Computed values

Ba₂ZrTiO₆ (P4/mmm, No. 123), initialized in the P4mm phase by DFT-r2SCAN → calculated E_gap 2.23 eV [experiment: Ba2ZrTiO6 (alloy, Pm-3m): band gap = 3.3 eV (diffuse reflectance)]
AgCuSe (Cmcm, No. 63), [001]–[100] shear strain: +3.6% by PBEsol0 → calculated E_gap 1.27 eV
SnHfO₃ (R-3, No. 148) by GW (G₀W₀@PBEsol) → calculated E_gap 3.50 eV
KCuTiN₂ (P-4m2, No. 115), (001) biaxial strain, ε = -0.5% by GW (G₀W₀@LDA) → calculated E_gap 1.72 eV
filled skutterudite CeRu₄P₁₂ by PBE+U → calculated E_gap 0.19 eV [experiment: band gap = 0.08 eV (filled skutterudite, NMR)]
In₆GaAlN₈ (P3m1, No. 156), -4.5% strain along [0001], no Poisson relaxation by DFT-PBEsol → calculated E_gap 0.54 eV
W₂MoO₉ (P-3m1, No. 164), +1.6% strain along [0001], no Poisson relaxation by HSE06@PBE → calculated E_gap 1.91 eV
HfZrMo₂O₈ (P2/m, No. 10) by DFT-HSE06 → calculated E_gap 2.86 eV
HfVN₂ (P-6m2, No. 187), (0001) biaxial strain, ε = +2.4% by DFT-PBEsol → calculated E_gap 0.00 eV
Sc₂YN₃ (P-3m1, No. 164) by SCAN → calculated E_gap 0.41 eV
Sn₂Ge₂SeSTe₂ (Pm, No. 6), (001) biaxial strain, ε = +3% by r²SCAN+rVV10 → calculated E_gap 0.37 eV
CuAu-ordered GaAlN₂, under uniaxial strain of -3% in the [001] direction by DFT-r2SCAN → calculated E_gap 3.47 eV